{"compound": "Al₄CuNiRu₂", "space_group": "No. 107", "method": "DFT-r2SCAN", "volume [Å³ per atom]": 12.8}
{"compound": "Heusler Ni₂LiGe", "system": "neutral Ni on the Ge site, 32-atom cell", "method": "DFT-r2SCAN", "density of states within about 0.4 eV of the Fermi level [states/eV per atom]": 0.642}
{"compound": "wurtzite CdTe (101̄0) surface", "system": "7.9 Å film", "method": "r2SCAN+rVV10", "remark": "doubtful: it includes the strain energy of another functional's geometry", "surface energy [J/m²]": 0.32}
{"compound": "La3ZnIn2", "space_group": "P-3m1", "method": "DFT-HSE06", "remark": "doubtful: it includes the strain energy of another functional's geometry", "energy of formation [eV per atom]": -0.54}
{"compound": "Pt₂Si₃", "space_group": "No. 194", "system": "Pb dopant on a Pt site, 25% Pb", "method": "WC", "density of states within about 0.4 eV of the Fermi level [states/eV per atom]": 0.306}
{"compound": "MnCd₄S₅", "space_group": "No. 82", "system": "I dopant on a S site (next to 3 Cd and 1 Mn), 1 in 15", "method": "PBEsol+DMFT", "largest lasting moment of a d shell in the paramagnet [μB]": 4.816, "largest instantaneous moment of a d shell [μB]": 4.836}
{"compound": "In₂Rh₃Mg (101̄0) surface", "space_group": "No. 164", "system": "7.7 Å film", "method": "DFT-HSE06", "remark": "doubtful: it includes the strain energy of another functional's geometry", "surface energy [J/m²]": 1.92}
{"compound": "super-Cmcm InSb", "method": "DFT-HSE06", "remark": "doubtful", "density of states within about 0.4 eV of the Fermi level [states/eV per atom]": 0.275}
{"compound": "Pd₂CaPAs", "space_group": "No. 107", "system": "Si dopant on an As site, 1 in 9", "method": "MS1", "remark": "doubtful: it includes the strain energy of another functional's geometry", "substitution energy [eV]": -0.18}
{"compound": "NaSr3Sb2H", "space_group": "Immm", "system": "(010) surface, 12.2 Å film", "method": "HISS+SOC", "electron affinity [eV]": 2.19}
{"compound": "SnWV (101) surface", "space_group": "No. 139", "system": "12.5 Å film", "method": "HISS", "density of states within about 0.2 eV of the Fermi level [states/eV per atom]": 0.496}
{"compound": "Sn₄Hf₅", "space_group": "No. 193", "method": "DFT (LDA)", "density of states within about 0.4 eV of the Fermi level [states/eV per atom]": 0.545}
{"compound": "ordered Ta₀.₅Nb₀.₅N", "space_group": "No. 44", "method": "DFT-PBEsol", "hole mass (harmonic mean over directions) [m_e]": 0.160, "shear modulus (Hill average) [GPa]": 259.8, "Young's modulus (Hill average) [GPa]": 624.9, "Poisson's ratio (Hill average)": 0.203, "longitudinal speed of sound in a polycrystal [km/s]": 7.697}
{"compound": "Ir₈Ti", "space_group": "No. 139", "method": "PET-OMat-S (machine-learned potential)", "elastic constant C44 [GPa]": 223.6, "Poisson's ratio (Hill average)": 0.257, "longitudinal speed of sound in a polycrystal [km/s]": 5.199, "transverse speed of sound in a polycrystal [km/s]": 2.975, "elastic Debye temperature [K]": 402.7}
{"compound": "AgPd₅ (010) surface", "space_group": "No. 65", "system": "17.6 Å film", "method": "r2SCAN+D3(BJ)-ATM+SOC", "remark": "doubtful: it includes the strain energy of another functional's geometry", "surface energy [J/m²]": 1.99}
{"compound": "BaNiGe", "space_group": "P4/nmm", "method": "DFT-PBEsol", "energy of formation [eV per atom]": -0.49}
{"compound": "Ti₄O₅", "space_group": "No. 87", "method": "SG4", "density of states within about 0.4 eV of the Fermi level [states/eV per atom]": 0.498}
{"compound": "IrO2", "space_group": "P42/mnm", "system": "Zr substituting for Ir, 1 in 8", "method": "DFT-PBEsol", "density of states within about 0.4 eV of the Fermi level [states/eV per atom]": 0.444}
{"compound": "Y2Ir3Ga", "space_group": "P63/mmc", "system": "Si substituting for Ga, 1 in 6", "method": "DFT-r2SCAN", "substitution energy [eV]": -0.71}
{"compound": "GaIn₆NAs₆", "space_group": "No. 8", "system": "neutral In on the As site (site 3 of 6), 42-atom cell", "method": "DFT (LDA)", "remark": "doubtful", "net spin moment of the cell [μB]": 0.443, "largest spin moment on one atom [μB]": 0.109}
{"compound": "SnSr₂O₄", "space_group": "No. 64", "system": "Rb dopant on a Sr site, 1 in 8", "method": "r2SCAN+D3(BJ)", "remark": "doubtful", "computed widest gap near the Fermi level [eV]": 2.758, "lab value": "undoped SnSr2O4 (Cmce): optical gap 4.6 eV (roughly, at an unstated temperature, by optical absorption)"}
{"compound": "Al₃NiTa₂", "space_group": "No. 194", "method": "EAM (force field)", "remark": "doubtful: it relaxed to a cell whose proportions differ from the given one's by over 8%", "elastic constant C44 [GPa]": 29.24, "Poisson's ratio (Hill average)": 0.374, "longitudinal speed of sound in a polycrystal [km/s]": 4.401, "transverse speed of sound in a polycrystal [km/s]": 1.973, "elastic Debye temperature [K]": 263.2}
{"compound": "Ti3TaSn2", "space_group": "P-3m1", "system": "(10-10) surface, 8.1 Å film", "method": "DFT-PBEsol", "surface energy [J/m²]": 1.88}
{"compound": "rhombohedral GaLaO₃", "system": "Hg dopant on a Ga site, 1 in 6", "method": "DFT-PBEsol", "net spin moment of the cell [μB]": 1, "largest spin moment on one atom [μB]": 0.223}